Simulation summary

mBEEF predicts that cubic InNbO4 (F-43m, No. 216) has an average volume per atom of 29.2 Å3/atom. As measured, InNbO4 (P2/c) has a volume of 11.96 Å³/atom (diffraction).